Ag2CaSiTe4 in I-42m; MACE-MPA-0 (machine-learned potential); mean atomic volume: 34 Å3/atom
Bi4Se4ICl3 in Cm; rVV10; mean atomic volume: 32 Å3/atom
CdPb2SeTe2 in I-4m2; PET-OMAD-S (machine-learned potential); mean atomic volume: 40 Å3/atom
BaMn2Bi2 in P-3m1; PBEsol (remark: not the ground state); mean atomic volume: 30 Å3/atom
Ge3SeTe2 in P3m1; PBEsol; mean atomic volume: 25 Å3/atom
YW2B6 in P6/mmm; PBEsol; mean atomic volume: 9 Å3/atom
ReB2-type RuB2 in P63/mmc; HSE06; mean atomic volume: 9 Å3/atom; vs lab value: RuB2 (Pmmn): volume = 8.97 Å³/atom (diffraction)
B2 CoHf in Pm-3m; HSE06; mean atomic volume: 16 Å3/atom; vs lab value: volume = 15.84 Å³/atom (diffraction)
Pd3Au in I4/mmm, (100) plane strained biaxially by -1.5%; EAM (force field); mean atomic volume: 15 Å3/atom
FeIr3 in Fmmm; mBEEF (remark: doubtful); mean atomic volume: 13 Å3/atom
VCr3B2 in Fmm2, +1.6% uniaxial strain along [001]; HSE06; mean atomic volume: 9 Å3/atom
InGa3Sb4 in R3m; LDA; mean atomic volume: 29 Å3/atom
CdZn2S2Se in R3m; PBEsol+D3(BJ); mean atomic volume: 21 Å3/atom
MgCd3S4 in C2/m; HSE06; mean atomic volume: 20 Å3/atom
W3Rh5 in Amm2; PET-OMat-S (machine-learned potential); mean atomic volume: 15 Å3/atom
SiC in I212121; LDA; mean atomic volume: 11 Å3/atom; vs lab value: SiC (R3m): volume = 10.33 Å³/atom (diffraction)
RbKBr2F2 in Cmcm, (100) plane strained biaxially by +1.5%; r²SCAN; mean atomic volume: 26 Å3/atom
Cs2CdSnCl6 in Fm-3m; HSE06; mean atomic volume: 32 Å3/atom
GaBAs2 in P3m1, (0001) plane strained biaxially by +1.2%; r²SCAN; mean atomic volume: 18 Å3/atom
MoIr2Si2 in P-3m1; r²SCAN; mean atomic volume: 15 Å3/atom
CsNaLiTaS4 in I-4; SCAN0; mean atomic volume: 27 Å3/atom
Hf4Ni4AlGaSb2 in I-4; r²SCAN; mean atomic volume: 18 Å3/atom
ScAu5 in F-43m; HSE06; mean atomic volume: 19 Å3/atom
AuSbO4 in I-4; LDA; mean atomic volume: 14 Å3/atom